Simulation summary

O6 Si2 Ti1 (C2), +1.5% (001) biaxial strain
functional: DFT-PBE
volume: 15.8 Å3/atom

Pb9 Si7 (Cm)
functional: PET-MAD-S 1.6 (machine-learned potential)
volume: 31.4 Å3/atom

sodium manganese(III) oxide (P-1), -3.6% (001) biaxial strain
functional: PET-OMat-S (machine-learned potential)
volume: 10.7 Å3/atom
measured: unstrained NaMnO2 (C2/m): volume = 10.70 Å³/atom (diffraction)

B2 N1 Sb1 (P-4m2)
functional: DFT-PBE
volume: 12.1 Å3/atom